HgMg2SSe2 (P3m1)
functional: DFT (PBEsol)
mean atomic volume: 25.8 Å3/atom

Ga2Se2Te (I41md), +3% biaxial strain in the (100) plane
functional: DFT (PBEsol)
remark: without LO-TO splitting
ω_max(Γ): 278 cm^-1

Ag2ZnSiS4 (I-4)
functional: r2SCAN+D3(BJ)-ATM
direction-averaged hole mass m_h (harmonic mean): 0.953 mₑ

MgCdSi2P4 (I-4)
functional: MS-B86bl
ΔH_f: -0.34 eV atom⁻¹

silicon(IV) oxide (P21)
functional: DFT (PBEsol)
frequency of the lowest Γ-point optical mode (negative values denote imaginary frequencies): 37.44 cm^-1
mean electronic dielectric constant ε_∞: 2.226
zero-frequency electronic refractive index (directional average): 1.492
expt.: SiO2 (amorphous): electronic permittivity 2.15 (high-frequency dielectric constant); SiO2 (phase not stated): refractive index 1.55 (mean index)

W2SeS2Te (Cm), -0.5% uniaxial strain along [001]
functional: HSE12s
calculated bandgap energy: 0.80 eV

fluorite-type germanium(IV) oxide
functional: HISS
calculated bandgap energy: 2.16 eV
expt.: GeO2 (rutile, P42/mnm): band gap 4.68 eV (10 K, optical absorption)

Pt3S2 (R32)
functional: MACE-MPA-0 (machine-learned potential)
remark: without LO-TO splitting
ω_max(Γ): 255 cm^-1